Computed values

B35 FeGe, +3% (10-10) biaxial strain by HSE06 -> net spin moment 1.4 Bohr magnetons per atom [measured: unstrained FeGe (cubic B20, P213): saturation moment per atom 0.5 μB]
TaTi2CN2 (Cm) by r²SCAN -> net spin moment 0.3 Bohr magnetons per atom
YTiBr2Cl4 (P1) by PBEsol+SOC -> net spin moment 0.1 Bohr magnetons per atom
MgMnCo2 (P4/mmm), biaxially strained by -2.25% in the (001) plane, cell otherwise fixed by HSE03 (remark: doubtful: it relaxed to a cell whose proportions differ from the given one's by over 8%) -> net spin moment 1.9 Bohr magnetons per atom